Calculated properties

When PbBe2P2 in P-3m1 is calculated with PBEsol+D3(BJ), the calculated E_gap is 0.00 eV. We ran GW (G0W0@PBE) on rock-salt calcium selenide in Fm-3m, No. 225 (P = 4 GPa) and found that its calculated E_gap is 3.33 eV. In the lab, CaSe (Fm-3m) at ambient pressure shows a band gap of 3.85 eV. When wurtzite gallium phosphide is calculated with HSE, the calculated E_gap is 2.22 eV. When GaP (P63mc) is measured, the band gap is 2.19 eV (nanostructure, film, 10 K, photoluminescence excitation). We ran HSEsol on trigonal Al1 N3 Sc1 Y1 in P3m1, No. 156 and found that its calculated E_gap is 1.25 eV.